C7H5O2Cl (P-1): calculated and measured properties

Volume. Calculations give 10.39 Å³/atom with r²SCAN+rVV10. Experiment gives 11.37 Å³/atom (296 K, diffraction), 11.12 Å³/atom (200 K, diffraction) and 11.03 Å³/atom (150 K, diffraction).